Calculated properties

1. Chevrel phase Mo<sub>6</sub>CaS<sub>8</sub>, +0.8% uniaxial strain along [0001]: DFT (PBEsol) (remark: doubtful) average DOS within approximately ±0.4 eV of the Fermi level 0.454 states/eV per atom
2. CdGeO<sub>2</sub> (P4/nmm), on the lattice of CdSnO2: HSEsol calculated energy gap 1.99 eV
3. zirconium germanate (R-3m): rigid-ion Morse (force field) average volume per atom 26.6 Å^3/atom; vs experiment: ZrGeO4 (I41/a): volume 10.41 Å³/atom (diffraction)
4. NaCaLaBr6 (P312): PET-MAD-S 1.6 (machine-learned potential) lowest zone-center optical phonon frequency (negative if imaginary) 40.43 cm-1
5. MgZr2TiBi2 (Immm): MACE-MPA-0 (machine-learned potential) (remark: doubtful: it relaxed to a cell whose proportions differ from the given one's by over 8%) average volume per atom 22.7 Å^3/atom
6. MoSeTe (P-6m2): DFT (PBE) calculated E<sub>g</sub>^dir 0.534 eV
7. Ru2CoPdSi8 (P4mm): MACE-MPA-0 (machine-learned potential) average volume per atom 14.7 Å^3/atom
8. In<sub>4</sub>P<sub>2</sub>BiSb (Cm): DFT (PBE) E<sub>f</sub> -0.07 eV atom⁻¹
9. CsCl-type thallium(I) iodide: B3PW91 calculated E<sub>g</sub>^dir 2.674 eV; vs experiment: TlI (Cmcm): band gap 2.8 eV
10. Si<sub>3</sub>Ge<sub>2</sub>Sn (Imm2), -1.6% uniaxial strain along [100]: DFT (PBEsol) longest center-to-vertex distance in the Si coordination polyhedron 2.551 Å, average transverse strain 0.343 %
11. Cd<sub>2</sub>SSe (P-4m2), -3.6% biaxial strain in the (001) plane: DFT (PBE) out-of-plane strain ε<sub>⊥</sub> for the (001) orientation 4.866 %
12. calcium fluoride (Fm-3m), +2% biaxial strain in the (001) plane, other dimensions held: GW (G₀W₀@PBE) calculated E<sub>g</sub>^dir 10.55 eV; vs experiment: unstrained CaF2 (Fm-3m): smallest direct gap 12.1 eV (far-UV reflectance)
13. Ag2CoSn (Fm-3m): r2SCAN meta-GGA average DOS within approximately ±0.2 eV of the Fermi level 1.407 states/eV per atom, average electron speed at the Fermi level 2.055 10⁵ m/s, spin polarisation near the Fermi level -82.44 %, largest atomic spin magnetic moment 1.842 Bohr magnetons
14. HfZr3O8 (Pm), -2.4% biaxial strain in the (001) plane: DFT-LDA (remark: doubtful) conduction-band effective mass 3.12 m_e
15. YScN<sub>2</sub> (P4/mmm): DFT-LDA average volume per atom 12.5 Å^3/atom
16. ZnO (P42/mnm): PET-MAD-S 1.6+D3(BJ) (machine-learned potential) bulk elastic modulus 140 GPa; vs experiment: ZnO (zincite, P63mc): bulk modulus 138.9 GPa (polycrystal, 298 K, isothermal, 99% dense, ultrasonic interferometry)
17. Eu<sub>2</sub>Sc<sub>2</sub>O<sub>5</sub> (Ima2): PBE+U largest atomic spin magnetic moment 6.720 Bohr magnetons
18. CoC<sub>2</sub>N<sub>2</sub>S<sub>2</sub>, sheet: DFT (PBE) lowest zone-center optical phonon frequency (negative if imaginary) -69.97 cm-1
19. Fe<sub>3</sub>Pd (R-3m), on the lattice of Fe3Co: DFT-LDA average nearest-neighbor distance ⟨d<sub>NN</sub>⟩ 2.387 Å, mean Pd-site bond distance (CN = 8) 2.389 Å
20. LiBiTeO<sub>6</sub> (Imma), +1.5% biaxial strain in the (001) plane: r2SCAN meta-GGA conduction-band effective mass 0.38 m_e
21. Al2 Lu1 O6 Y1 (#225): PW91 calculated E<sub>g</sub>^dir 3.018 eV
22. Al<sub>2</sub>NP (P3m1): DFT (PBEsol) E<sub>f</sub> -0.70 eV atom⁻¹
23. TaSnS2Se2 (P3m1): DFT (PBE) average DOS within approximately ±0.2 eV of the Fermi level 0.353 states/eV per atom
24. Cs4AlVP4 (I222): SevenNet-0 (machine-learned potential) (remark: without LO-TO splitting) highest phonon wavenumber at q = 0 (without LO–TO splitting) 428 cm-1
25. LiH<sub>2</sub>N (P4<sub>2</sub>/ncm): vdW-DF-C09 energy relative to the I-4 phase 17.14 meV atom⁻¹
26. yttrium niobate (P2<sub>1</sub>/c), -1.5% biaxial strain in the (100) plane: DFT-LDA E<sub>strain</sub> 5.492 meV atom⁻¹, mean in-plane stress (negative in compression) -4.557 GPa
27. La<sub>2</sub>NiS<sub>4</sub> (I4/mmm), -3% uniaxial strain along [001]: HSE06 hybrid DFT calculated energy gap 0.00 eV
28. ε-InSe (P-6m2): DFT-LDA lowest zone-center optical phonon frequency (negative if imaginary) 17.90 cm-1
29. bismuth selenochloride (Pnma), on the lattice of BiSCl: PBE+D3(BJ) calculated E<sub>g</sub>^dir 1.452 eV
30. Sc5Al3N8 (Pm): DFT (PBE) average volume per atom 10.4 Å^3/atom
31. NiO<sub>8</sub>Cl<sub>2</sub>, sheet: DFT (PBEsol) VBM depth below vacuum 7.70 eV
32. Ge<sub>2</sub>SSe (R-3m): PET-OMat-S (machine-learned potential) E<sub>f</sub> -0.20 eV atom⁻¹